Simulation summary

- monoclinic C₅H₈N₄O₄ (space group Cc): r²SCAN+rVV10 gap slope with pressure -112 meV/GPa, calculated gap slope with log volume 2.20 eV, calculated least direct gap slope with log volume 2.20 eV, hydrostatic bulk modulus 19.6 GPa
- monoclinic LiCrW₂O₈ (space group C2/c): r²SCAN+U gap slope with pressure -8.7 meV/GPa, calculated gap slope with log volume 1.12 eV, calculated least direct gap slope with log volume 1.04 eV, log moment slope with log volume 0.11, hydrostatic bulk modulus 129 GPa
- triclinic CaY₂VO₆ (space group P1): r²SCAN+U gap slope with pressure -10.1 meV/GPa, calculated gap slope with log volume 1.30 eV, calculated least direct gap slope with log volume 1.18 eV, log moment slope with log volume 0.34, hydrostatic bulk modulus 129 GPa
- Ca3Ga3SbSi2O14 (space group P321): r2SCAN gap slope with pressure 55.2 meV/GPa, calculated gap slope with log volume -6.35 eV, calculated least direct gap slope with log volume -6.21 eV, hydrostatic bulk modulus 115 GPa
- chalcopyrite AgInS₂: r2SCAN gap slope with pressure 18.5 meV/GPa, calculated gap slope with log volume -1.09 eV, calculated least direct gap slope with log volume -1.09 eV, hydrostatic bulk modulus 59.0 GPa; vs measured: bulk modulus 54.1 GPa (chalcopyrite)
- monoclinic VSbO₅ (space group C2/c): r2SCAN gap slope with pressure 11.4 meV/GPa, calculated gap slope with log volume -0.70 eV, calculated least direct gap slope with log volume -0.70 eV, hydrostatic bulk modulus 61.4 GPa
- cubic BaSnO₃: r2SCAN gap slope with pressure 82.2 meV/GPa, calculated gap slope with log volume -13.0 eV, calculated least direct gap slope with log volume -12.7 eV, hydrostatic bulk modulus 158 GPa; vs measured: bulk modulus 145.8 GPa (polycrystal, 95% dense, ultrasonic pulse-echo)
- tetragonal Sr₄GeAs₄ (space group P4₂/nmc): r²SCAN+rVV10 gap slope with pressure -28.9 meV/GPa, calculated gap slope with log volume 1.35 eV, calculated least direct gap slope with log volume 1.35 eV, hydrostatic bulk modulus 46.5 GPa
- Ag2InAsS4 (space group P1): r2SCAN gap slope with pressure -82.1 meV/GPa, calculated gap slope with log volume 3.02 eV, calculated least direct gap slope with log volume 2.53 eV, hydrostatic bulk modulus 36.7 GPa
- monoclinic Ni₂Ge₃O₈ (space group C2/m): r²SCAN+U gap slope with pressure 29.3 meV/GPa, calculated gap slope with log volume -4.63 eV, calculated least direct gap slope with log volume -4.63 eV, log moment slope with log volume 0.00, hydrostatic bulk modulus 158 GPa
- triclinic C₂₃H₂₇BrO₄ (space group P1): r²SCAN+rVV10 gap slope with pressure -103 meV/GPa, calculated gap slope with log volume 1.12 eV, calculated least direct gap slope with log volume 1.20 eV, hydrostatic bulk modulus 10.8 GPa
- trigonal GeSiO₄ (space group P3₁21): r2SCAN gap slope with pressure 53.5 meV/GPa, calculated gap slope with log volume -2.25 eV, calculated least direct gap slope with log volume -2.51 eV, hydrostatic bulk modulus 42.1 GPa